monoclinic VSnPtSe6 [Cm, monoclinic], spins alternating (001) planes | HSE06+D3(BJ) | theoretical band gap 0.00 eV
orthorhombic TaNiGe [Imm2, orthorhombic] | r2SCAN | theoretical band gap 0.00 eV
trigonal TaMoS2Te2 [P3m1, trigonal] | r2SCAN-L | theoretical band gap 0.00 eV
orthorhombic Ta3ReS6Se2 [Imm2, orthorhombic] | rVV10 | theoretical band gap 0.00 eV
monoclinic Hf2VTe6 [C2/m, monoclinic] | MGGAC | theoretical band gap 0.00 eV
trigonal LiRhSe2 [P-3m1, trigonal], at 8 GPa | r2SCAN | theoretical band gap 0.50 eV
Ba2CaS3 [P-3m1] | HSE06 | theoretical band gap 3.07 eV
rhombohedral MnCo2Al4 [R-3m, rhombohedral] | mBEEF | theoretical band gap 0.00 eV
monoclinic C22H18N4O6S2 [P21/c, monoclinic] | CAM-B3LYP (remark: doubtful: the k-mesh, or the interpolation on it, may be too coarse) | theoretical band gap 4.48 eV
rhombohedral KBiSeTe [R3m, rhombohedral] | HSE06 | theoretical band gap 1.75 eV
WZr2Se3Te3 [Cm], at 4 GPa | r2SCAN+SOC | theoretical band gap 0.00 eV
orthorhombic NbPd2 [Immm, orthorhombic], +2.4% biaxial strain in the (001) plane, other dimensions held | r2SCAN+SOC | theoretical band gap 0.00 eV
orthorhombic VIr2Co [Pmmn, orthorhombic] | PBEsol+DMFT | theoretical band gap 0.00 eV
chalcopyrite CdSnAs2, -1% uniaxial strain along [100] | HSE06 | theoretical band gap 0.26 eV [measured: unstrained CdSnAs2 (chalcopyrite, I-42d): band gap 0.26 eV (298 K)]
monoclinic Ta16AlGa [C2/m, monoclinic] | PBEsol | theoretical band gap 0.00 eV
tetragonal TiNbN2 [P4/mmm, tetragonal], +1.6% biaxial strain in the (001) plane, other dimensions held | r2SCAN | theoretical band gap 0.00 eV
GeP [Cmc21], on the lattice of SiP | rev-vdW-DF2 | theoretical band gap 0.66 eV [measured: unstrained GeP (C2/m): band gap 0.9 eV]
orthorhombic Cd4SSe2Te [Amm2, orthorhombic], at 4 GPa | evGW@r2SCAN | theoretical band gap 1.36 eV
Ta2AlC MAX phase [P63/mmc, hexagonal], at 5 GPa | HSE06 | theoretical band gap 0.00 eV [measured: Ta2AlC (211 MAX phase, P63/mmc) at ambient pressure: band gap 0 eV (a metal, no gap)]
monoclinic In3GaTeSe2S [Pm, monoclinic] | vdW-DF-cx | theoretical band gap 0.64 eV
W8SiC3 [R-3m] | rMS-RPBEl | theoretical band gap 0.00 eV
orthorhombic CaZrO3, at 12 GPa | GW (G0W0 from HSE06) | theoretical band gap 6.49 eV
tetragonal Ca2Au4GaGe3 [P-4m2, tetragonal], +0.5% uniaxial strain along [001] | r2SCAN | theoretical band gap 0.00 eV
BaTiRuO6 [P-31m] | HSE06 | theoretical band gap 0.00 eV